CAM-B3LYP predicts that CaZn2O3 [P31m] has a calculated band gap of 6.22 eV.

GGA-PBEsol gives BeCd2ZnS4 [R3m, rhombohedral] a calculated band gap of 1.49 eV.

r²SCAN predicts that NaCl-type scandium monoselenide ((001) plane strained biaxially by +2%) has a volume per atom of 21.1 A^3/atom. In the lab, unstrained ScSe (Fm-3m) shows a volume of 20.09 Å³/atom (diffraction).

HSE predicts that HfV3P2 [I4mm, tetragonal] has a formation energy per atom of -1.02 eV/atom.

MACE-MPA-0 (machine-learned potential) predicts that ordered Cs0.4K0.6Cl0.2I0.8 [Immm, orthorhombic] has a Debye temperature derived from elastic moduli of 114.2 K.

TM gives ordered MgS0.8Te0.2 [I-4m2, tetragonal] a reciprocal of the direction-averaged inverse hole effective mass of 0.642 m₀.

PET-OMat-S (machine-learned potential) gives GaAl2B2N5 [R3m, rhombohedral] a volume per atom of 9.0 A^3/atom.

SevenNet-l3i5 (machine-learned potential) predicts that Cs3CuF6 [P-1, triclinic] (remark: doubtful; without LO-TO splitting) has an ω_max(Γ) of 459 cm⁻¹.

HSE predicts that CsRbNiO2 [Cmcm, orthorhombic] has a calculated band gap of 3.87 eV.

GGA-PBEsol gives NbNiSi [P-62m] a near-Fermi-level density of states (DOS, window half-width ≈ 0.2 eV) of 0.799 states/eV per atom, a Hill-averaged shear modulus GH of 118.7 GPa, a Young's modulus (Voigt–Reuss–Hill average) of 301.4 GPa, a single-crystal elastic constant C11 of 355.7 GPa, a single-crystal elastic constant C12 of 133.2 GPa and a single-crystal elastic constant C13 of 162.3 GPa.

HISS gives BiRhF6 [R-3] a calculated band gap of 4.86 eV.

HSE gives tetragonal platinum(II) sulfide a calculated band gap of 1.63 eV. In experiments on PtS (P42/mmc), the optical gap is 0.8 eV (300 K, direct).

r2SCAN+SOC predicts that ZrV3P2 [I4mm, tetragonal] has a near-Fermi-level density of states (DOS, window half-width ≈ 0.2 eV) of 0.745 states/eV per atom.

GGA-PBEsol gives Co2NiAl [P4/mmm, tetragonal] (uniaxial strain ∥ [110]: -3%, transverse dimensions constant) (remark: without LO-TO splitting) an ω_max(Γ) of 401 cm⁻¹.

HSE gives molybdenum diphosphide (MoP2) [C2/m, monoclinic] a near-Fermi-level density of states (DOS, window half-width ≈ 0.2 eV) of 0.144 states/eV per atom.

r²SCAN predicts that Pb7S5Se2 [R-3m] (remark: without LO-TO splitting) has an ω_max(Γ) of 232 cm⁻¹.

HSE predicts that Ga2B5As2Sb5 [R3m, rhombohedral] has a calculated band gap of 0.00 eV.

DFT-LDA predicts that Cd4MgZnSe5Te [Cm] (-1% biaxial strain in the (001) plane) has a volume per atom of 27.0 A^3/atom.

optB88-vdW gives HfZn3 [Pm-3m, cubic] a near-Fermi-level density of states (DOS, window half-width ≈ 0.2 eV) of 0.635 states/eV per atom, a mean Fermi velocity ⟨vF⟩ of 4.635 10⁵ m/s, a Hill-averaged shear modulus GH of 42.98 GPa, a Young's modulus (Voigt–Reuss–Hill average) of 113.2 GPa, a single-crystal elastic constant C11 of 130.8 GPa and a single-crystal elastic constant C12 of 88.70 GPa.

SOGGA gives kesterite Ag2ZnSnTe4 a volume per atom of 30.7 A^3/atom.

r²SCAN gives In2AlPSb2 [P3m1, trigonal] (remark: without LO-TO splitting) an ω_max(Γ) of 412 cm⁻¹.

DFT-LDA predicts that ordered Mg0.375Zn0.625O [P3m1, trigonal] (remark: doubtful: it includes the strain energy of another functional's geometry) has a formation energy per atom of -2.20 eV/atom.

GGA-PBEsol predicts that ordered Hf1.5Zr0.5ZnIn [I4mm, tetragonal] has a formation energy per atom of -0.24 eV/atom.

GGA-PBEsol predicts that lanthanum diselenide (LaSe2) [C2/m, monoclinic] has a volume per atom of 28.5 A^3/atom.

TM predicts that moganite (silica) has a volume per atom of 12.0 A^3/atom. When it is measured, the volume is 12.67 Å³/atom (298 K, diffraction).

HISS predicts that CuInSn [P63mc, hexagonal] (lattice fixed to that of AuInSn) has a calculated band gap of 0.00 eV.

HSE gives Ta2Zr2CN [P3m1, trigonal] a formation energy per atom of -0.93 eV/atom.

GGA-PBEsol predicts that CaAg2 [Imma, orthorhombic] (+3% biaxial strain parallel to (010), zero out-of-plane strain) has a lowest q = 0 optical phonon frequency ν_opt (minus sign if imaginary) of 56.52 cm⁻¹.

r²SCAN gives Ti2TaCd [Fm-3m, cubic] a formation energy per atom of 0.13 eV/atom.

MACE-MPA-0 (machine-learned potential) predicts that BaHfP2O8 [P-3m1] (+0.75% biaxial strain in the (0001) plane) has an energy difference ΔE with respect to the unstrained lattice of 1.123 meV/atom and an average in-plane stress (σxx + σyy)/2 (tensile > 0) of 1.519 GPa.

GGA-PBEsol gives Ca3Al4Sn2 [P-62m] a resistivity ρ at 300 K of 25.9 micro-ohm cm.

GGA-PBEsol gives SrMgAu2In2 [P-3m1] a near-Fermi-level density of states (DOS, window half-width ≈ 0.2 eV) of 0.400 states/eV per atom.